DFT results

Sc2InAlN4 in Pm (-2% uniaxial strain along [010]) was studied in PBEsol, where its theoretical minimum direct band gap equals 2.037 eV.

Within r2SCAN+D3(BJ), CF5NS2 in P-1 (under an applied pressure of 1 GPa) is found to have an atomic volume of 14 A^3/atom. As measured, CF5NS2 (P-1) at ambient pressure has a volume of 15.72 Å³/atom (diffraction).

Within rVV10, ordered MoS1.25Se0.75 in Pm is found to have an atomic volume of 20 A^3/atom.

Ti2SiC in P4/mmm (+0.5% strain applied along the [100] axis) was studied in r2SCAN, where its theoretical energy gap equals 0.0 eV.